DFT results

Q: What does r²SCAN give for the (001) surface of TiO2 in Pnma (13.6 Å film)?
A: The ionisation energy is 6.91 eV.
In experiments on TiO2 (P42/mnm), the ionisation energy is 7.36 eV (single crystal, (001) face, photoelectron spectroscopy).

Q: What does HSE06@PBE give for the (0001) surface plane of alpha-quartz SiO₂ (film thickness 10.9 Å)?
A: The ionisation energy is 9.75 eV.
Measurements on SiO2 (amorphous) find an ionisation energy of 9.4 eV.

Task: estimate the GGA-PBE result for the (101) surface of Ba3In2O6 in I4/mmm (4.1 Å film).
Answer: ionisation energy 4.07 eV

Q: What does r²SCAN give for the (110) surface of zinc-blende InP in F-43m (10.4 Å film)?
A: The ionisation energy is 5.41 eV.
Experimentally, it has an ionisation energy of 5.85 eV ((110) face, photoemission).

Task: estimate the GGA-PBE result for a 2D form of PtSe₂.
Answer: ionisation energy 5.71 eV

Q: What does LDA give for the point defect V_S (q = 0) (site 1 of 4) in a sheet of Mo₃S₄Te₂ (supercell of 27 atoms) (remark: doubtful)?
A: The ionisation energy is 4.89 eV.

Q: What does LDA give for the (112̄0) surface plane of Ga₃InSb₄ in R3m (film thickness 8.9 Å)?
A: The ionisation energy is 4.67 eV.

Task: estimate the GGA-PBE result for the (010) surface plane of Hg₂CdTe₃ in Imm2 (film thickness 20.7 Å).
Answer: ionisation energy 4.96 eV

Q: What does r²SCAN give for the (110) surface plane of Cs₂SiF₆ in Fm3̄m (film thickness 9.4 Å)?
A: The ionisation energy is 8.21 eV.

Task: estimate the LDA result for a 2D form of Bi₃SbAs₂Se₃Te₆ (remark: doubtful).
Answer: ionisation energy 5.51 eV

Task: estimate the HSE result for the (110) surface of zinc-blende InSb in F-43m (11.4 Å film).
Answer: ionisation energy 4.89 eV
In experiments on it, the ionisation energy is 4.77 eV (single crystal, (110) face, 300 K, p-type, 5e14 cm-3, photoelectric emission).

Q: What does r2SCAN+rVV10 give for a 2D form of orthorhombic PdS₂ (layer number N = 1)?
A: The ionisation energy is 5.73 eV.